Calculated properties

| formula | space group | case | observed | method | volume [Å³ per atom] |
|---|---|---|---|---|---|
| intermetallic MgLaZnIn | F-43m, #216 | - | - | MACE-MPA-0 (machine-learned potential) | 24.4 |
| strontium niobium oxide SrNbO3 | P4/mbm, #127 | - | SrNbO3 (Pnma): volume 13.07 Å³/atom (diffraction) | SevenNet-0 (machine-learned potential) | 13.6 |
| Zr3AlC2 MAX phase | P63/mmc | - | - | PET-OMat-S (machine-learned potential) | 16.0 |
| rubidium lithium yttrium chloride RbLi2YCl6 | R-3, #148 | at a pressure of 6 GPa | - | SG4 | 22.9 |
| strontium titanium zirconium oxide Sr2TiZrO6 | C2/m, #12 | - | - | SOGGA | 12.7 |
| LiCrO2 | Cmcm | - | LiCrO2 (R-3m): volume 8.76 Å³/atom (diffraction) | DFT-HSE06 | 8.9 |
| Mg3CdS2Te2 | Pm, #6 | - | - | DFT (LDA) | 27.3 |
| Cu | Im-3m | - | Cu (Fm-3m): volume 11.81 Å³/atom (diffraction) | TM | 11.4 |
| ordered Mo0.75W0.25O3 | Cm, #8 | - | - | DFT-PBEsol | 14.0 |
| CaRb2Cl2I2 | I4/mmm, #139 | - | - | LAK | 38.1 |
| La2AuAl7 | P-4m2 | - | - | DFT-r2SCAN | 20.9 |
| Mg3SOSe | Cc | - | - | SevenNet-l3i5 (machine-learned potential) | 19.8 |
| L12 Ni3Ge | - | (111) biaxial strain, ε = -4.5% | - | CHGNet 0.3.0 (machine-learned potential) | 11.0 |
| wolframite-type TaScO4 | - | +2% [100] uniaxial strain | - | PET-OMat-S+D3(BJ) (machine-learned potential) | 11.8 |
| intermetallic Pt2Zn2Ga | P-3m1, #164 | - | - | r2SCAN+SOC | 16.1 |
| BiY3O2S4 | Cm, #8 | - | - | DFT-r2SCAN | 19.9 |
| lanthanum titanium oxide La4Ti3O12 | R-3, #148 | (0001) biaxial strain, ε = +2.25% | unstrained La4Ti3O12 (R-3): volume 12.33 Å³/atom (diffraction) | DFT-r2SCAN | 12.7 |
| BiSbAlS4Br | Cm, #8 | - | - | DFT (LDA) | 22.0 |
| face-centered cubic Pd | - | (111) biaxial strain, ε = +1.5% | unstrained Pd (Fm-3m): volume 14.71 Å³/atom (diffraction) | optB86b-vdW | 15.1 |
| intermetallic AuCu3 | R-3m, #166 | - | AuCu3 (Pm-3m): volume 13.08 Å³/atom (diffraction) | EAM (force field) | 13.2 |
| magnesium lithium tin telluride MgLi2SnTe4 | I-4, #82 | - | - | PET-OMAD-S (machine-learned potential) | 32.1 |
| VMo | P4/nmm | - | - | revTPSS | 14.2 |
| FeSi | Pm-3m | -1% biaxial strain in the (110) plane | - | TPSS | 10.1 |
| InAgSTe | Cc, #9 | - | - | vdW-DF-C09 | 28.6 |
| ZrGeO4 | I41/a | at 5 GPa | ZrGeO4 (I41/a) at ambient pressure: volume 10.41 Å³/atom (diffraction) | DFT-PBEsol | 10.2 |
| CdIn2SnO6 | R-3 | - | - | PET-MAD-S 1.6 (machine-learned potential) | 13.4 |
| Hg7S2Se3Te2 | R3m, #160 | - | - | DFT-PBEsol | 29.4 |
| Al4Ga4TeSe7 | P3m1, #156 | -1% [11-20] uniaxial strain | - | r2SCAN+D3(BJ) | 25.3 |
| nickel boride NiB | Cmcm, #63 | - | volume 8.02 Å³/atom (diffraction) | rev-vdW-DF2 | 8.0 |
| K3BAs2 | C2/c, #15 | - | - | DFT-PBEsol | 30.2 |
| intermetallic LaCu2Sn3 | P6/mmm, #191 | - | - | HSEsol | 22.1 |
| CdZnGe2Bi4 | I-4, #82 | - | - | optB88-vdW | 35.3 |